{"formula": "wurtzite aluminium nitride", "sg": "P63mc, No. 186", "case": "(10-10) face, slab thickness = 8.1 Å", "xc": "PBE+D4", "remark": "doubtful: it includes the strain energy of another functional's geometry", "surface energy γ [J/m2]": 2.51}
{"formula": "ScAlGa6O12", "sg": "P1, No. 1", "xc": "r2SCAN meta-GGA", "CBM effective mass [m0]": 0.32}
{"formula": "chalcopyrite-type zinc germanium diphosphide", "experiment": "volume 20.05 Å³/atom (diffraction)", "xc": "DFT (PBE)", "cell volume per atom [Å³/atom]": 20.5}
{"formula": "In2GaAlO6", "sg": "P-6m2", "case": "neutral Li interstitial, 30-atom cell, from the pure elements", "xc": "DFT (PBEsol)", "defect formation energy [eV]": 0.42}
{"formula": "GeSi2N4", "sg": "P21/m, No. 11", "case": "(001) face, slab thickness = 13.6 Å", "xc": "HSE06 hybrid DFT", "calculated direct gap E_g,dir [eV]": 2.665}
{"formula": "ε-Ag3Sn", "sg": "Pmmn", "case": "(100) surface, 4.8 Å film", "xc": "DFT (PBEsol)", "work function [eV]": 4.42}
{"formula": "NaMgVO4", "sg": "Cmcm, No. 63", "xc": "rSCAN", "remark": "doubtful: it includes the strain energy of another functional's geometry", "formation energy from the elements [eV/atom]": -2.68}
{"formula": "Mg3Ag", "sg": "Immm, No. 71", "xc": "r2SCAN meta-GGA", "remark": "doubtful: it includes the strain energy of another functional's geometry", "mixing energy relative to Mg and Ag in the P63/mmc structure [meV/atom]": -99.70}
{"formula": "alpha-cristobalite SiO2", "sg": "P41212", "case": "(001) surface, 7.1 Å film", "xc": "DFT (PBE)", "average nearest-neighbour interatomic distance [Å]": 1.588, "distance between the top and bottom atomic planes of the slab [Å]": 6.277, "closest atom–atom distance [Å]": 1.523}
{"formula": "Hf3ZrSe8", "sg": "P-3m1, No. 164", "xc": "r2SCAN+rVV10", "remark": "doubtful: it includes the strain energy of another functional's geometry", "formation energy from the elements [eV/atom]": -1.55}
{"formula": "InGa2PSb2", "sg": "P3m1, No. 156", "case": "Te(Sb) defect (next to 3 Ga and 1 In), sublattice concentration 1/8", "xc": "DFT (PBE)", "DOS within ~0.4 eV of E_F [states/eV per atom]": 0.147}
{"formula": "FeNi5Ga2N2", "sg": "I4/mmm, No. 139", "xc": "DFT (PBE)", "DOS within ~0.4 eV of E_F [states/eV per atom]": 0.495, "degree of spin polarisation around E_F [%]": -5.19, "maximum spin magnetic moment on a single atom [μB]": 1.879}
{"formula": "TiMoS2Se2", "sg": "P3m1", "case": "neutral F interstitial, 24-atom cell, from the pure elements", "xc": "rev-vdW-DF2", "defect formation energy [eV]": -2.47}
{"formula": "B1 silver monochloride", "case": "(001) face, slab thickness = 16.3 Å", "experiment": "bulk AgCl (rock-salt, Fm-3m): band gap 3.2 eV (300 K, indirect)", "xc": "r2SCAN meta-GGA", "calculated E_gap [eV]": 1.51}
{"formula": "monoclinic hafnium(IV) oxide", "case": "(010) face, slab thickness = 7.8 Å", "xc": "DFT (PBE)", "ionization potential [eV]": 3.78}
{"formula": "hafnium zirconate", "sg": "P21/m, No. 11", "xc": "SevenNet-l3i5+D3(BJ) (machine-learned potential)", "cell volume per atom [Å³/atom]": 11.3}